With r2SCAN, we obtain for Al2LiRh (No. 225) an a-axis lattice constant of 5.9951 Å. When Al2LiRh (Fm-3m) is measured, a = 5.977 Å (diffraction).
With PBEsol, we obtain for Ni3Sb (Pmmn) (with the a axis shorter than b) an a-axis lattice constant of 4.220 Å, a b of 5.2511 Å and a lattice constant c of 4.4795 Å. In the lab, it shows a = 4.301, b = 5.35, c = 4.526 Å (diffraction, on the paper's own axes).
Calculations on La- and Ta-codoped o-Hf0.5Zr0.5O2 (Pca2₁), La at 3.12% and Ta at 3.12% of the cation sublattice (fully relaxed, single Hf15Zr15LaTaO64 SQS) with PBEsol (remark: not checked against measurements) yield a unit-cell parameter a of 5.255 Å, a lattice parameter b of 5.052 Å and a c of 5.073 Å.
With r2SCAN+rVV10, we obtain for HfO2 in the polar orthorhombic Pca2_1 structure doped with Si at 6.25% of cation sites and containing uncompensated O vacancies at 3.12% of O sites (fully relaxed, single Hf30Si2O62 SQS) (remark: not checked against measurements) a unit-cell parameter a of 5.234 Å, a lattice parameter b of 4.981 Å and a c of 4.983 Å.
With PBEsol, we obtain for wurtzite GaN alloyed with Sc at 25% of the cation sites ((0001) epitaxial film, -3% biaxial strain, alloy modeled by one Ga36Sc12N48 SQS) (remark: not checked against measurements) a unit-cell parameter a of 3.170 Å and a c of 5.333 Å.
With r2SCAN, we obtain for layered hexagonal (held flat) AlN with Mg on 12.5% of the cation sites and Si on 12.5% of the cation sites (stress-free, one quasi-random Al36Mg6Si6N48 cell) (remark: not checked against measurements) a unit-cell parameter a of 3.305 Å and a c of 4.142 Å.
With LDA, we obtain for layered hexagonal (held flat) GaN with Y on 4.17% of the cation sites (stress-free, one quasi-random Ga46Y2N48 cell) (remark: not checked against measurements) a unit-cell parameter a of 3.310 Å and a c of 4.666 Å.
With r2SCAN, we obtain for zinc blende AlN with Yb on 33.3% of the cation sites (stress-free, one quasi-random Al32Yb16N48 cell) (remark: not checked against measurements) a unit-cell parameter a of 4.626 Å.
With r2SCAN+rVV10, we obtain for cubic rocksalt (B1) Al0.75Sc0.25N with zinc and silicon substituting 2.08% and 2.08% of the cations, respectively (fully relaxed, single Al34Sc12SiZnN48 SQS) (remark: not checked against measurements) a unit-cell parameter a of 4.172 Å.
Calculations on hexagonal close-packed zinc with r2SCAN yield an a-axis lattice constant of 2.6079 Å and a lattice constant c of 4.9065 Å. Experiment gives Zn (P63/mmc) a = 2.66, c = 4.94 Å (hexagonal).
Calculations on fluorite-type cobalt disilicide (No. 225) with r2SCAN yield an a-axis lattice constant of 5.3155 Å. When it is measured, a = 5.37 Å (CaF2 type).
Calculations on wurtzite GaN alloyed with Lu at 4.17% of the cation sites (fully relaxed, single Ga46Lu2N48 SQS) with r2SCAN+rVV10 (remark: not checked against measurements) yield a unit-cell parameter a of 3.198 Å and a c of 5.194 Å.